- Hg3AsSe4I [P63mc], sheet, 2 layers: PBE+D3(BJ) (remark: doubtful) electron affinity 4.05 eV
- A7 antimony: DFT-PBE lattice constant a 4.379 Å, c 11.48 Å, crystallographic density D<sub>x</sub> 6.365 g cm⁻³, average nearest-neighbor distance 2.954 Å, shortest interatomic distance d<sub>min</sub> 2.954 Å; vs lab value: a = 4.301, c = 11.222 Å (4 K, diffraction), density 6.697 g/cm³ (hex)
- CoNiSi<sub>4</sub> [P4/mmm, tetragonal]: DFT-PBE density of states N(E) averaged over approximately E<sub>F</sub> ± 0.2 eV 0.199 states/eV per atom
- In<sub>6</sub>P<sub>3</sub>Sb<sub>2</sub>As (010) [Cm, monoclinic], 19.5 Å film: SevenNet-0 (machine-learned potential) surface energy per unit area 0.31 J/m^2
- PtPdSi<sub>2</sub> [Pmn2<sub>1</sub>, orthorhombic]: DFT-PBE formation energy from the elements -0.61 eV/atom
- Y3InC [Pm-3m], N substituting for C, 25% N: WC calculated energy gap between occupied and unoccupied states 0.000 eV
- ordered Zr<sub>0.5</sub>Ti<sub>0.5</sub>PtSn [R3m, rhombohedral], neutral Pt-on-Zr antisite, 24-atom cell: DFT-r2SCAN calculated largest energy gap near the Fermi level 0.532 eV, calculated energy gap between occupied and unoccupied states 0.000 eV
- ordered InAs<sub>0.75</sub>P<sub>0.25</sub> [P-43m, cubic]: LAK calculated largest energy gap near the Fermi level 0.600 eV, calculated energy gap between occupied and unoccupied states 0.600 eV
- CsCl, (110) film, about 8 Å thick, with Rb for the outermost Cs: DFT (LDA) valence band maximum below the vacuum level 5.83 eV
- In<sub>2</sub>NSb (11-20) [R3m, rhombohedral], 3.9 Å film: RPBE calculated band gap E<sub>g</sub> 1.12 eV
- CuPt-ordered InP<sub>0.5</sub>As<sub>0.5</sub> [R3m, rhombohedral], Sn substitutional on In (next to 1 As and 3 P), 1 in 14: PBE+D3 calculated energy gap between occupied and unoccupied states 0.000 eV
- Al4P3As [P-4m2], neutral As vacancy, under +1.5% of biaxial strain in the (001) plane, 32-atom cell, from the pure elements: DFT-r2SCAN (remark: doubtful: it includes the strain energy of another functional's geometry) defect formation energy 4.77 eV
- LiMnAs [P4/nmm], neutral C interstitial, 24-atom cell: DFT-PBEsol density of states N(E) averaged over approximately E<sub>F</sub> ± 0.4 eV 0.319 states/eV per atom, total spin moment per cell 0.000 μB, largest atomic spin magnetic moment 3.303 μB
- spinel CoV<sub>2</sub>O<sub>4</sub>: DFT-PBEsol (remark: doubtful) density of states N(E) averaged over approximately E<sub>F</sub> ± 0.4 eV 0.746 states/eV per atom, spin polarisation in the vicinity of the Fermi level 74.31 %, largest atomic spin magnetic moment 1.991 μB; vs lab value: ordered moment 3.05 μB (spinel, ferrimagnetic, for Co, 5 K, neutron diffraction)
- NiTeSe (11-20) [P3m1, trigonal], 5.5 Å film: DFT-PBEsol average nearest-neighbor distance 2.358 Å, film thickness measured between the outermost atomic centers 3.753 Å, shortest interatomic distance d<sub>min</sub> 2.293 Å
- Si<sub>9</sub>C<sub>8</sub>As [Cm, monoclinic], middle pair: vdW-DF-cx (remark: doubtful: it includes the strain energy of another functional's geometry) binding energy E<sub>b</sub> of the defect pair (negative for attraction) -1.042 eV
- ScGe<sub>2</sub>SbSe<sub>5</sub> [P3m1, trigonal]: DFT-HSE06 calculated lowest direct band-gap energy E<sub>dir</sub> 0.924 eV
- HfZr<sub>2</sub>N<sub>3</sub> [P-3m1, trigonal], neutral N self-interstitial, 24-atom cell: DFT-PBEsol largest displacement magnitude among host-lattice atoms 0.302 Å
- V<sub>2</sub>AlO<sub>4</sub> [I4<sub>1</sub>/amd, tetragonal]: DFT-PBE largest atomic spin magnetic moment 1.628 μB
- AlGa<sub>2</sub>N<sub>3</sub> [Fmm2, orthorhombic], 2D form, 2 layers: rVV10 electron affinity 3.71 eV
- rock-salt scandium antimonide (001), 5.9 Å film: WC (remark: doubtful) density of states N(E) averaged over approximately E<sub>F</sub> ± 0.2 eV 0.147 states/eV per atom
- ε-indium monoselenide: MACE-MPA-0+D3(BJ) (machine-learned potential) volume per atom 30.2 Å^3/atom
- barium metatantalate (100) [Pbam, orthorhombic], 12.2 Å film: HSE06@PBE electron affinity 2.49 eV
- C49 HfSi2 [Cmcm], (100) surface, 9.1 Å film: DFT-r2SCAN electron work function 4.64 eV; vs lab value: HfSi2 (Cmcm): work function 4.51 eV (298 K)
- SnBeS2 [Cm], sheet, 4 layers: DFT (LDA) (remark: doubtful) valence band maximum below the vacuum level 6.24 eV
- molybdenum mononitride (10-10) [P6<sub>3</sub>/mmc, hexagonal], 9.9 Å film: PET-OMat-S (machine-learned potential) surface energy per unit area 1.64 J/m^2
- h-TiAl<sub>2</sub>: DFT-PBE formation energy from the elements -0.43 eV/atom
- ordered Ge<sub>2.5</sub>Si<sub>0.5</sub>N<sub>4</sub> [R-3m, rhombohedral], neutral Ge monovacancy (4-fold site), 28-atom cell: DFT (LDA) calculated largest energy gap near the Fermi level 2.135 eV, calculated energy gap between occupied and unoccupied states 0.000 eV
- ordered InSe<sub>0.5</sub>S<sub>0.5</sub> [P6<sub>3</sub>mc, hexagonal]: PBE+D3(BJ) calculated lowest direct band-gap energy E<sub>dir</sub> 0.559 eV
- TaCoSb [F-43m, cubic], neutral Ta monovacancy, 24-atom cell: BLYP (remark: doubtful) density of states N(E) averaged over approximately E<sub>F</sub> ± 0.4 eV 0.562 states/eV per atom
- WC-type tantalum nitride (11-20), 8.9 Å film: DFT-PBE average nearest-neighbor distance 2.161 Å, film thickness measured between the outermost atomic centers 7.197 Å, shortest interatomic distance d<sub>min</sub> 2.065 Å
- alpha-tin: DFT-r2SCAN density of states N(E) averaged over approximately E<sub>F</sub> ± 0.4 eV 0.055 states/eV per atom, Voigt–Reuss–Hill shear modulus 25.15 GPa, Young's modulus (Voigt–Reuss–Hill average) 63.13 GPa, C<sub>11</sub> 66.61 GPa, C<sub>12</sub> 31.16 GPa, C<sub>44</sub> 31.80 GPa; vs lab value: C11 70 GPa (inelastic neutron scattering data), C12 29 GPa (diamond), C44 36.2 GPa (inelastic neutron scattering); Sn (I41/amd): shear modulus 20.8 GPa (polycrystal, rolled), Young's modulus 55 GPa (298 K)